First-principles data

In14Ga13Sn2P27 (No. 6)
functional: r2SCANh
calculated band gap: 0.63 eV

Pb2TeO6 (No. 149)
functional: hybrid DFT (HSE06)
calculated band gap: 2.25 eV

MgS2O3 (No. 62)
functional: hybrid DFT (HSE06)
calculated band gap: 5.62 eV

Hf9GeTe17 (No. 156)
functional: DFT (r2SCAN)
calculated band gap: 0.00 eV

Li2Mg3BeIn2Te8 (No. 5), start: r²SCAN
functional: GW (G0W0@r2SCAN)
calculated band gap: 3.20 eV

MgZnO2 (No. 65)
functional: r2SCAN+rVV10
calculated band gap: 2.53 eV
measured: Mg0.5Zn0.5O (alloy): band gap = 4.5 eV (film)

Mg2Si (Pnma)
functional: DFT (r2SCAN)
calculated band gap: 0.00 eV
measured: Mg2Si (Fm-3m): band gap = 0.8 eV (approximate value)

Be2SeS (No. 186)
functional: hybrid DFT (HSE06)
calculated band gap: 3.89 eV

Wadsley–Roth Nb9VO25
functional: G0W0 with spin-orbit coupling
calculated band gap: 3.64 eV

KBa15NpW7O40 (No. 8)
functional: hybrid DFT (HSE06)
calculated band gap: 3.02 eV

PdPtSe2 (No. 84)
functional: hybrid DFT (HSE06)
calculated band gap: 0.79 eV

AlP (No. 186)
functional: hybrid DFT (HSE06)
calculated band gap: 2.59 eV
measured: AlP (phase not stated): band gap = 2.5 eV (at 0 or 4 K)

YUO4 (Fddd)
functional: hybrid DFT (HSE06)
calculated band gap: 3.00 eV

BiZn6IO12 (No. 205)
functional: hybrid DFT (HSE06)
calculated band gap: 2.05 eV

Mg3ZnBe4Te8 (No. 1)
functional: hybrid DFT (HSE06)
calculated band gap: 2.95 eV

LiBaAl3N4 (No. 8)
functional: hybrid DFT (HSE06)
calculated band gap: 3.14 eV

In2Se2S (No. 160)
functional: r2SCAN+rVV10
calculated band gap: 1.19 eV

Zn2Si3O8 (No. 212)
functional: DFT (r2SCAN)
calculated band gap: 4.84 eV

TiP2O6F2 (No. 164)
functional: hybrid DFT (HSE06)
calculated band gap: 4.08 eV

MnTiO4 (No. 18)
functional: hybrid DFT (HSE06)
calculated band gap: 2.88 eV

NaSrCaSiO4F (No. 14)
functional: DFT (r2SCAN)
calculated band gap: 4.94 eV

PbLa2O4 (No. 227)
functional: hybrid DFT (HSE06)
calculated band gap: 3.81 eV

Hf2Ta2GaC3 (P63/mmc)
functional: DFT (r2SCAN)
calculated band gap: 0.00 eV

Mg2Pd2Ag (P4/mbm)
functional: DFT (r2SCAN)
calculated band gap: 0.00 eV

ZrTiO4 (No. 13)
functional: hybrid DFT (HSE06)
calculated band gap: 4.38 eV
measured: ZrTiO4 (alloy, Pbcn): band gap = 3.65 eV (diffuse reflectance at room temperature)

CsGaTe2 (No. 140)
functional: an optimally tuned hybrid with spin-orbit coupling
calculated band gap: 1.99 eV

Cd2TeSe (No. 160)
functional: DFT (r2SCAN)
calculated band gap: 0.65 eV

Ag47S24I (P2/m)
functional: r2SCANh
calculated band gap: 2.13 eV

Ba2Fe2O5 (No. 123)
functional: hybrid DFT (HSE06)
calculated band gap: 2.47 eV

BaCaYCuTeSe3 (No. 36)
functional: hybrid DFT (HSE06)
calculated band gap: 1.74 eV

TiSn7O16 (Fmmm)
functional: hybrid DFT (HSE06)
calculated band gap: 3.47 eV

MgZn4Te5 (No. 156)
functional: hybrid DFT (HSE06)
calculated band gap: 2.29 eV